Computed values

Task: estimate the DFT (PBEsol) result for lithium trichlorostannate (Pm).
Answer: mean atomic volume 27.4 Å³/atom

Q: What does r²SCAN+D3(BJ) give for C18H10Cl2O2S2 (P-1) (+1.5% uniaxial strain along [100])?
A: The mean atomic volume is 11.1 Å³/atom.
Measurements on unstrained C18H10Cl2O2S2 (P-1) find a volume of 11.20 Å³/atom (130 K, diffraction).

Q: What does HISS give for ScO2 (C2/m)?
A: The mean atomic volume is 10.4 Å³/atom.

Task: estimate the PET-OMat-S (machine-learned potential) result for Ti2Co4AlCu (P4/mmm) (10 GPa).
Answer: mean atomic volume 11.5 Å³/atom